Calculated properties

## Sr<sub>4</sub>N<sub>2</sub>HI (R-3m, rhombohedral), with the lattice vectors of Ba<sub>4</sub>N<sub>2</sub>HI
PET-OMat-S (machine-learned potential) results
remark: without LO-TO splitting
top optical phonon: 448 cm⁻¹

## MgTe (R-3m, rhombohedral), ε = +2% along [11-20], all other strain components zero
PET-OMat-S+D3(BJ) (machine-learned potential) results
remark: without LO-TO splitting
top optical phonon: 253 cm⁻¹

## InY<sub>3</sub> (P4/mmm, tetragonal)
PET-OMat-S (machine-learned potential) results
remark: without LO-TO splitting
top optical phonon: 142 cm⁻¹

## Bi<sub>2</sub>Na<sub>2</sub>O<sub>2</sub>SSe (P4mm, tetragonal), ε = +1.5% along [001], all other strain components zero
r2SCAN+D4 results
remark: without LO-TO splitting
top optical phonon: 450 cm⁻¹

## Pb<sub>5</sub>SrS<sub>6</sub> (C2/m, monoclinic)
PET-OMat-S (machine-learned potential) results
remark: without LO-TO splitting
top optical phonon: 227 cm⁻¹

## SnGeSb<sub>2</sub>Te<sub>5</sub> (R3m, rhombohedral)
r2SCAN+rVV10 results
remark: without LO-TO splitting
top optical phonon: 175 cm⁻¹

## OsMn<sub>2</sub>Si (Pmmm, orthorhombic), under biaxial strain of +1.2% in the (100) plane
MACE-MPA-0 (machine-learned potential) results
remark: without LO-TO splitting
top optical phonon: 304 cm⁻¹

## Zn<sub>3</sub>Cd<sub>3</sub>SeTe<sub>5</sub> (P3m1, trigonal), +1% strain applied along the [0001] axis
HSE06 hybrid DFT results
remark: without LO-TO splitting
top optical phonon: 215 cm⁻¹

## AgLi<sub>3</sub>Cl<sub>4</sub> (I-42m, tetragonal)
r2SCAN meta-GGA results
remark: without LO-TO splitting
top optical phonon: 376 cm⁻¹

## Ir<sub>2</sub>ZrAs<sub>2</sub> (I4/mmm, tetragonal)
r2SCAN meta-GGA results
remark: without LO-TO splitting
top optical phonon: 282 cm⁻¹

## CaC2-type BaO<sub>2</sub>, shear strain of +1.5% between the [001] and [110] directions
DFT (PBEsol) results
remark: without LO-TO splitting
top optical phonon: 919 cm⁻¹
lab value: unstrained BaO2 (I4/mmm): highest zone-centre phonon 843 cm⁻¹ (powder, Raman)

## Cu<sub>5</sub>Ge (C2/m, monoclinic)
HSE06 hybrid DFT results
remark: without LO-TO splitting
top optical phonon: 221 cm⁻¹

## Zn6SSe4Te (P3m1)
r2SCAN meta-GGA results
remark: without LO-TO splitting
top optical phonon: 317 cm⁻¹

## Ru<sub>3</sub>NbTa (Cmcm, orthorhombic)
PET-MAD-S 1.6 (machine-learned potential) results
remark: without LO-TO splitting
top optical phonon: 255 cm⁻¹

## MgLi2SiTe4 (No. 121), +2% uniaxial strain along [100], other dimensions held
r2SCAN meta-GGA results
remark: without LO-TO splitting
top optical phonon: 375 cm⁻¹

## Hg2Cu3 (C2/m)
DFT (PBEsol) results
remark: without LO-TO splitting
top optical phonon: 200 cm⁻¹

## Hf2Ir (I4/mcm)
DFT (PBEsol) results
remark: without LO-TO splitting
top optical phonon: 197 cm⁻¹

## Rh<sub>2</sub>Ta (Cmmm, orthorhombic), (001) biaxial strain, ε<sub>∥</sub> = +1.6%, ε<sub>⊥</sub> = 0
DFT (PBEsol) results
remark: without LO-TO splitting
top optical phonon: 223 cm⁻¹

## Sn<sub>7</sub>Si (R3m, rhombohedral), (11-20) biaxial strain, ε<sub>∥</sub> = +1.5%, ε<sub>⊥</sub> = 0
PET-OMAD-S (machine-learned potential) results
remark: without LO-TO splitting
top optical phonon: 298 cm⁻¹

## ZnSrCs<sub>2</sub>Br<sub>6</sub> (Fm-3m, cubic)
r2SCAN meta-GGA results
remark: without LO-TO splitting
top optical phonon: 179 cm⁻¹

## Cd4Mg2TeSSe4 (C2/m), -2.25% biaxial strain in the (001) plane
SevenNet-l3i5 (machine-learned potential) results
remark: without LO-TO splitting
top optical phonon: 240 cm⁻¹

## Pb5S2Se2Te (R3m), +1% uniaxial strain along [0001]
HSE06 hybrid DFT results
remark: without LO-TO splitting
top optical phonon: 223 cm⁻¹

## BiPtMgLi (F-43m, cubic)
DFT (PBEsol) results
remark: without LO-TO splitting
top optical phonon: 296 cm⁻¹

## Ti<sub>2</sub>Ge (I4/mcm, tetragonal), with the lattice vectors of Hf<sub>2</sub>Ge
HSE06 hybrid DFT results
remark: without LO-TO splitting
top optical phonon: 245 cm⁻¹